Computed values

crystal	symmetry	case	measured	functional	remark	result
Y4P2O3	P-6m2	-	-	SevenNet-0+D3(BJ) (machine-learned potential)	-	lowest optical phonon at the zone centre (negative if imaginary) -139.3 cm⁻¹
Bi2ZnAlCu12	P-6m2	-0.8% [11-20] uniaxial strain	-	PBEsol	-	density of states within about 0.4 eV of the Fermi level 0.316 states/eV per atom; energy relative to the unstrained cell 0.135 meV/atom; uniaxial stress, positive in tension -0.517 GPa
TaHfC2	P4/mmm	-	-	optB88-vdW	-	elastic constant C13 116.2 GPa; elastic constant C33 615.8 GPa; elastic constant C44 189.6 GPa; Poisson's ratio (Hill average) 0.201; longitudinal speed of sound in a polycrystal 6.433 km/s; transverse speed of sound in a polycrystal 3.935 km/s
SnGeSi4N8	Pm	(001) in-plane biaxial strain of -3%, no out-of-plane cell relaxation	-	PET-OMat-S (machine-learned potential)	-	energy relative to the unstrained cell 26.54 meV/atom; mean in-plane stress, positive in tension -12.70 GPa
CuPt-ordered GaAlAs2	R3m	+3.6% biaxial strain in the (0001) plane	-	PBE	doubtful: the gap is so narrow that the bands may be crossed or inverted	calculated band gap 0.0 eV
WS3	Pm-3m	(111) biaxial strain, ε = -1.2%	-	GFN1-xTB (tight binding)	-	calculated band gap 0.0 eV
Nb2TaCr3C6	P-6	-	-	PBEsol	-	calculated band gap 0.0 eV
LaAgTi2O6	P4/mmm	+3.6% biaxial strain in the (001) plane, other dimensions held	-	PBEsol	doubtful	mean electron mass 0.66 m_e
AlGaO3	R3c	-	AlGaO3 (alloy, R-3c): band gap = 6.45 eV (film, XPS energy-loss onset)	LDA	-	calculated band gap 4.2 eV
Nb2TaZrHfN5	Imm2	+2.4% shear deformation between [001] and [100]	-	r2SCAN	-	density of states within about 0.2 eV of the Fermi level 0.363 states/eV per atom; energy relative to the unstrained cell 4.298 meV/atom; shear stress 5.038 GPa
SnVS4	P2/m	-	-	LDA	-	net moment 0.1 μB/atom
CdMnAsCl	P3m1	on the lattice of CdZnAsCl	-	PBE+D3(BJ)	-	mean distance to the nearest neighbour 2.516 Å; mean distance from the Mn site to its first shell of neighbours 2.435 Å